[GW (G₀W₀@PBE)] α-LiAlO2 in R-3m, -0.5% uniaxial strain along [0001]: calculated electronic band gap = 8.96 eV
[EAM (force field)] L12 Pd3Au in Pm-3m, +1% biaxial strain in the (110) plane: strain-induced change in total energy = 2.101 meV per atom, mean in-plane stress σ_∥ (positive = tensile) = 2.190 GPa
[SCAN] HfZrCrN3 in No. 156 (remark: not the ground state): density of states N(E) averaged over approximately E_F ± 0.2 eV = 0.271 states/eV per atom, spin polarization around the Fermi energy = -11.56 %, maximum local spin moment = 2.296 μB
[PET-OMat-S (machine-learned potential)] CdZnF4, sheet, +2.4% uniaxial strain along a shortest lattice vector: strain-induced change in total energy = 1.965 meV per atom, uniaxial stress (tension positive) = 0.808 N/m
[PET-OMat-S+D3(BJ) (machine-learned potential)] CuIn5S4Se4 in No. 35, -4.5% uniaxial deformation along [010], cell otherwise fixed: strain-induced change in total energy = 10.96 meV per atom, uniaxial stress (tension positive) = -3.231 GPa
[SevenNet-0+D3(BJ) (machine-learned potential)] BaSr2MgGe2O8 in P-3m1 (remark: without LO-TO splitting): maximum zone-center phonon frequency (no LO-TO splitting) = 805 cm^-1
[PBE+D3(BJ)] W4S3Se5 in No. 156, -2% equibiaxial strain in (0001): strain-induced change in total energy = 13.18 meV per atom, mean in-plane stress σ_∥ (positive = tensile) = -5.626 GPa
[PBE+D3(BJ)] Sb2Te3 in No. 166, -0.5% equibiaxial strain in (0001): atomic volume = 31.3 Å3/atom [measured: unstrained Sb2Te3 (R-3m): volume 31.24 Å³/atom (diffraction)]